| Compound | Symmetry | Case | Method | Remark | Result | experimental value |
|---|---|---|---|---|---|---|
| monoclinic HfZn2O4 | C2/m | - | r2SCAN | - | density 6.96 g/cm³; energy above competing phases 68 meV/atom; cohesive energy 5.45 eV/atom | - |
| B19 IrW | - | (011) face | r2SCAN | - | work function 4.8 eV | - |
| orthorhombic Sn4OF6 | P212121 | - | HSE06 | - | calculated band gap 4.2 eV | - |
| rhombohedral ZrHf2C2 | R-3m | (0001) face | the study of adsorption in HSE06 (starting from r2SCAN's structures) | - | adsorption energy of H by HSE06 -1.574 eV | - |
| Bi15SbO24 | P1 | - | r2SCANh | - | volume 18 Å³/atom | - |
| triclinic Pd15NbSe32 | P1 | - | r2SCAN | - | bulk modulus 49 GPa | - |
| orthorhombic TbTeI | Pmmn | - | HSE06+D3 | 4f levels left out | calculated least direct gap 1.87 eV; calculated band gap with spin-orbit coupling 1.58 eV | - |
| triclinic Cr3Zn4P8O28Te | P1 | - | r2SCAN+U | - | bulk modulus 59 GPa | - |
| orthorhombic PdCa3N | Pnma | - | HSE06 | - | calculated band gap 0.0 eV | - |
| orthorhombic Sc4SiS2 | Cmcm | (023) face | r2SCAN | - | work function 3.1 eV | - |
| orthorhombic Ti2ZrO | Cmmm | (021) face | r2SCAN+rVV10 | - | surface energy 2.2 J/m2 | - |
| monoclinic Sc5SbTe5 | C2/m | - | r2SCAN | - | volume 27 Å³/atom | - |
| NiWO4 | P2/c | (120) surface | r2SCAN+U | - | surface energy 1.0 J/m2 | - |
| monoclinic W2Hg3O9 | P21/m | (001) face | r2SCAN | - | semilocal electron affinity 4.07 eV; semilocal ionisation energy 6.47 eV | - |
| wurtzite CdSe | P63mc | - | HSE06 | - | net moment 0.0 μB/atom | - |
| orthorhombic BiTi63 | Fmm2 | - | PBEsol | - | energy of formation 0.0 eV/atom | - |
| Sm2PdO4 | I4/mmm | - | r2SCAN | 4f moments left out | net moment 0.0 μB/atom | - |
| hexagonal Ni8MgLaB2 | P6/mmm | - | r2SCAN | - | shear modulus 73 GPa; Young's modulus 191 GPa | - |
| AlB2-type TiB2 | P6/mmm | - | r2SCAN, for its lowest face | - | surface energy 3.24 J/m²; work function 4.52 eV | work function = 3.95 eV (Richardson constant A = 35 A/cm2/K2, thermionic emission) |
| RbLuO2 | R-3m | - | r2SCAN | - | volume 16 Å³/atom | volume = 15.98 Å³/atom (diffraction) |
| Sc3SbTe3 | I4132 | - | r2SCAN+rVV10 | - | energy of formation -1.3 eV/atom | - |
| orthorhombic Zr24Al6N13 | Amm2 | without spin polarization | r2SCAN | - | volume 16 Å³/atom | - |
| orthorhombic Zr4BN3 | Cmcm | - | r2SCAN+rVV10 | - | density 7.01 g/cm³; energy above competing phases 38 meV/atom; cohesive energy 7.29 eV/atom; states at Fermi level 0.33 per eV per atom | - |
| Ca23Hf4GeO32 | Cm | (110) surface | r2SCAN | - | surface energy 0.8 J/m2 | - |